compound; space group; system; measured; functional; result
orthorhombic TiTaSiGe; Pmmm; (001)-plane biaxial strain: -1%; -; DFT-r2SCAN; "lattice parameter a 3.563 angstrom; unit-cell parameter b 4.601 angstrom; cell parameter along the c axis 7.590 angstrom; theoretical density 8.795 g/cc; mean nearest-neighbour distance 2.589 angstrom; shortest Ta–neighbor distance in the first coordination shell 2.628 angstrom"
ZnGa2S2Se2; C2; -; -; DFT-PBEsol; volume per atom 22 Å³ per atom
double perovskite Sr2CuTeO6; -; (001)-plane biaxial strain: +2.4%; -; DFT-r2SCAN; strain component in the direction normal to (001) -2.981 %
coesite (SiO2); -; -; volume 11.39 Å³/atom (diffraction); DFT-PBE; volume per atom 12 Å³ per atom